Computed values

Formula; Space group; System; Functional; Remark; Mean atomic volume [Å3/atom]; experimental value
CsRbCd2As2; P-3m1, #164; -; r²SCAN; -; 33.8; -
NiCuTe; F-43m; -; SevenNet-l3i5 (machine-learned potential); -; 16.9; -
BaCaSe6; Amm2; -; GGA-PBEsol; -; 29.4; -
PdAu2Sn4; R-3m, #166; under uniaxial strain of +2% in the [0001] direction; HISS+SOC; -; 22.7; -
SiGeN2O; P1, #1; -; GGA-PBEsol; -; 12.3; -
Mg2Hg2SeTe3; P-4m2; -; HSE; -; 33.0; -
In5P4Sb; Cm; +3% uniaxial strain along [100]; r²SCAN; -; 27.9; -
chalcopyrite silver aluminium selenide; -; -; r2SCANh+SOC; -; 24.5; volume = 23.83 Å³/atom (diffraction)
ScAlTa2O8; Imm2, #44; -; r2SCAN+D3(BJ); -; 11.0; -
HfZr2Rh; P4/mmm, #123; -; SevenNet-0 (machine-learned potential); -; 20.4; -
TlInPd2F6; Fm-3m; -; r²SCAN; -; 15.6; -
Sn2Cd2SSe3; R3m, #160; -; r²SCAN; -; 24.4; -
LaNiPdAs2; I-4m2, #119; +1% (110) biaxial strain; GGA-PBEsol; -; 18.1; -
Ti2InC MAX phase; -; -; r²SCAN; -; 15.0; -
Ba2MgB2O6; R-3m, #166; -; AM05; -; 12.4; volume = 12.38 Å³/atom (diffraction)
FeGaSn; F-43m, #216; -; PET-OMat-S (machine-learned potential); not the ground state; 18.2; -
HfZrTiS6; P312; -; rVV10; -; 21.8; -
Al2Si2S3O3; P1; -; GGA-PBEsol; -; 14.3; -
Ca2LaGaN; P4/mmm, #123; -; r²SCAN; -; 23.8; -
Pt4NbV3; I4/mmm, #139; -; r²SCAN; -; 14.6; -
RhIn; P63/mmc; -; rSCAN; -; 19.1; RhIn (Pm-3m): volume = 16.32 Å³/atom (diffraction)
Sr2CaMgZn2N4; Amm2, #38; -; optB86b-vdW; -; 16.9; -
RbScO2; I-42d; -; HSEsol; -; 18.6; RbScO2 (P63/mmc): volume = 14.63 Å³/atom (diffraction)
ScAlNb2O8; P2, #3; -; GGA-PBEsol; -; 10.8; -
WSeTe; Pm, #6; -; rVV10; -; 24.4; -
Ti2Mo3WC3; P3m1, #156; -; HSE12s+SOC; -; 12.2; -
bismuth oxytelluride; I4/mmm, #139; +0.8% (001) biaxial strain; TPSS; -; 20.5; -
CsK2I3; P-3m1, #164; -; GGA-PBEsol; -; 47.1; -
Hg3ZnSeS2Te; Cm, #8; -; LDA; -; 26.0; -
SrCaMgTeO6; Cm, #8; -; r2SCAN+D3(BJ)-ATM; -; 12.0; -
Al3N2Sb; P3m1, #156; -; revTPSS; -; 15.1; -
AlVO4; F-43m; -2% biaxial strain in the (001) plane; BLYP+U; -; 21.5; -